formula & symmetry & functional & result & experiment \\
\hline
Ga2AlAsSe3 & Cm, no. 8 & r2SCAN+rVV10 & pressure derivative of the band gap 114 meV/GPa; calculated V(dE_g/dV) -5.30 eV; calculated direct-gap volume deformation potential aV -5.09 eV; K 46.4 GPa & - \\
Rb4K2Fe2O5 & C2/m, no. 12 & r2SCAN+U & pressure derivative of the band gap 87.7 meV/GPa; calculated V(dE_g/dV) -3.13 eV; calculated direct-gap volume deformation potential aV -3.13 eV; d(log moment)/d(log volume) 0.11; K 35.7 GPa & - \\
Sr2V3O8(OH) & P21/m & r2SCAN+U & pressure derivative of the band gap -3.5 meV/GPa; calculated V(dE_g/dV) 0.31 eV; calculated direct-gap volume deformation potential aV 0.31 eV; d(log moment)/d(log volume) 0.18; K 89.0 GPa & - \\
NaSb & P21/c & r2SCAN+rVV10 & pressure derivative of the band gap 22.5 meV/GPa; calculated V(dE_g/dV) -0.53 eV; calculated direct-gap volume deformation potential aV -1.20 eV; K 23.6 GPa & - \\
Cs3NiCl5 & C2/m & r2SCAN+U+rVV10 & pressure derivative of the band gap -68.3 meV/GPa; calculated V(dE_g/dV) 1.11 eV; calculated direct-gap volume deformation potential aV 1.13 eV; d(log moment)/d(log volume) -0.01; K 16.2 GPa & - \\
Na4Al3Si3O12Cl & P-43n & DFT (r2SCAN) & pressure derivative of the band gap 68.3 meV/GPa; calculated V(dE_g/dV) -4.04 eV; calculated direct-gap volume deformation potential aV -4.04 eV; K 59.2 GPa & bulk modulus 49 GPa (sodalite) \\
α-KHF2 & - & DFT (r2SCAN) & pressure derivative of the band gap 152 meV/GPa; calculated V(dE_g/dV) -4.79 eV; calculated direct-gap volume deformation potential aV -4.91 eV; K 31.5 GPa & bulk modulus 25.1 GPa (powder) \\
Ca2Si5N8 & Cc & DFT (r2SCAN) & pressure derivative of the band gap 18.8 meV/GPa; calculated V(dE_g/dV) -3.27 eV; calculated direct-gap volume deformation potential aV -3.19 eV; K 174 GPa & - \\
HgCd3Te4 & P-4m2, no. 115 & r2SCAN+rVV10 & pressure derivative of the band gap 67.6 meV/GPa; calculated V(dE_g/dV) -2.90 eV; calculated direct-gap volume deformation potential aV -2.90 eV; K 42.9 GPa & - \\
C8H10KNO6S & P-1, no. 2 & r2SCAN+rVV10 & pressure derivative of the band gap -68.8 meV/GPa; calculated V(dE_g/dV) 1.27 eV; calculated direct-gap volume deformation potential aV 1.23 eV; K 18.4 GPa & - \\
C4H14CdCl2N2O5S & P2_1, no. 4 & r2SCAN+rVV10 & pressure derivative of the band gap 92.5 meV/GPa; calculated V(dE_g/dV) -2.49 eV; calculated direct-gap volume deformation potential aV -2.48 eV; K 26.9 GPa & - \\
Rb3ZnBr5 & Pnma, no. 62 & r2SCAN+rVV10 & pressure derivative of the band gap 67.0 meV/GPa; calculated V(dE_g/dV) -1.06 eV; calculated direct-gap volume deformation potential aV -1.06 eV; K 15.7 GPa & - \\
Ca3Co(CN)3 & P63/m & DFT (r2SCAN) & pressure derivative of the band gap 0.3 meV/GPa; calculated V(dE_g/dV) -0.02 eV; calculated direct-gap volume deformation potential aV -1.58 eV; K 76.1 GPa & - \\
BiMn3O8 & P4_332, no. 212 & r2SCAN+U & pressure derivative of the band gap 0.6 meV/GPa; calculated V(dE_g/dV) -0.06 eV; calculated direct-gap volume deformation potential aV -3.72 eV; d(log moment)/d(log volume) 0.57; K 97.1 GPa & - \\
Ba3Si2P4 & C2/c, no. 15 & r2SCAN+rVV10 & pressure derivative of the band gap -39.4 meV/GPa; calculated V(dE_g/dV) 1.85 eV; calculated direct-gap volume deformation potential aV 1.65 eV; K 47.1 GPa & - \\
Sr2MnS2F2 & P-4m2, no. 115 & DFT (r2SCAN) & pressure derivative of the band gap -4.8 meV/GPa; calculated V(dE_g/dV) 0.30 eV; calculated direct-gap volume deformation potential aV 0.55 eV; d(log moment)/d(log volume) 0.21; K 61.9 GPa & - \\
AlPS4 & I-4, no. 82 & DFT (r2SCAN) & pressure derivative of the band gap -108 meV/GPa; calculated V(dE_g/dV) 2.78 eV; calculated direct-gap volume deformation potential aV 0.31 eV; K 25.8 GPa & - \\
KLiTiO3 & Cmcm, no. 63 & DFT (r2SCAN) & pressure derivative of the band gap 0.6 meV/GPa; calculated V(dE_g/dV) -0.05 eV; calculated direct-gap volume deformation potential aV 0.07 eV; K 73.9 GPa & - \\
BiInTe3 & P2_1/m, no. 11 & r2SCAN+rVV10 & pressure derivative of the band gap 3.3 meV/GPa; calculated V(dE_g/dV) -0.06 eV; calculated direct-gap volume deformation potential aV 0.06 eV; K 17.6 GPa & - \\
Ca3Sb2 & Pnma & r2SCAN+rVV10 & pressure derivative of the band gap -26.8 meV/GPa; calculated V(dE_g/dV) 1.04 eV; calculated direct-gap volume deformation potential aV -0.29 eV; K 38.9 GPa & - \\
BaSrZn2O2Te2 & P3m1 & DFT (r2SCAN) & pressure derivative of the band gap 88.0 meV/GPa; calculated V(dE_g/dV) -4.26 eV; calculated direct-gap volume deformation potential aV -4.26 eV; K 48.5 GPa & - \\
AgBO2 & C2/c, no. 15 & r2SCAN+rVV10 & pressure derivative of the band gap 4.2 meV/GPa; calculated V(dE_g/dV) -0.33 eV; calculated direct-gap volume deformation potential aV -0.98 eV; K 79.8 GPa & - \\
AgFe(CO3)2 & R-3, no. 148 & r2SCAN+U & pressure derivative of the band gap -45.6 meV/GPa; calculated V(dE_g/dV) 3.48 eV; calculated direct-gap volume deformation potential aV 3.60 eV; d(log moment)/d(log volume) 0.05; K 76.3 GPa & - \\
La3AgSiS7 & P6_3, no. 173 & DFT (r2SCAN) & pressure derivative of the band gap -17.0 meV/GPa; calculated V(dE_g/dV) 1.13 eV; calculated direct-gap volume deformation potential aV 0.76 eV; K 66.4 GPa & - \\
Sn2O3 & R-3, no. 148 & r2SCAN+rVV10 & pressure derivative of the band gap -196 meV/GPa; calculated V(dE_g/dV) 4.65 eV; calculated direct-gap volume deformation potential aV -1.47 eV; K 23.7 GPa & - \\
ScPSe2S2 & P-1, no. 2 & r2SCAN+rVV10 & pressure derivative of the band gap -152 meV/GPa; calculated V(dE_g/dV) 2.74 eV; calculated direct-gap volume deformation potential aV 3.31 eV; K 18.0 GPa & - \\
NH4La(C2O4)2 & P2_1/c, no. 14 & r2SCAN+rVV10 & pressure derivative of the band gap -61.1 meV/GPa; calculated V(dE_g/dV) 1.92 eV; calculated direct-gap volume deformation potential aV 2.05 eV; K 31.4 GPa & - \\
K3Na4Si3(BF4)F18 & Imm2 & DFT (r2SCAN) & pressure derivative of the band gap 164 meV/GPa; calculated V(dE_g/dV) -5.41 eV; calculated direct-gap volume deformation potential aV -5.41 eV; K 32.9 GPa & - \\
antimonselite (Sb2Se3) & - & r2SCAN+rVV10 & pressure derivative of the band gap -26.5 meV/GPa; calculated V(dE_g/dV) 0.64 eV; calculated direct-gap volume deformation potential aV 0.86 eV; K 23.9 GPa & pressure slope of the gap -140 meV/GPa, bulk modulus 32.7 GPa (powder, pressure-volume equation of state) \\
BaCaCrF7 & P2/c, no. 13 & r2SCAN+U & pressure derivative of the band gap 9.8 meV/GPa; calculated V(dE_g/dV) -0.63 eV; calculated direct-gap volume deformation potential aV -0.62 eV; d(log moment)/d(log volume) 0.02; K 64.7 GPa & - \\
CdVO3 & Pnma, no. 62 & r2SCAN+U & pressure derivative of the band gap -13.0 meV/GPa; calculated V(dE_g/dV) 1.15 eV; calculated direct-gap volume deformation potential aV -0.29 eV; d(log moment)/d(log volume) 0.14; K 88.8 GPa & - \\
CuSc2SbO6 & R3, no. 146 & DFT (r2SCAN) & pressure derivative of the band gap 14.1 meV/GPa; calculated V(dE_g/dV) -1.92 eV; calculated direct-gap volume deformation potential aV -1.99 eV; K 137 GPa & - \\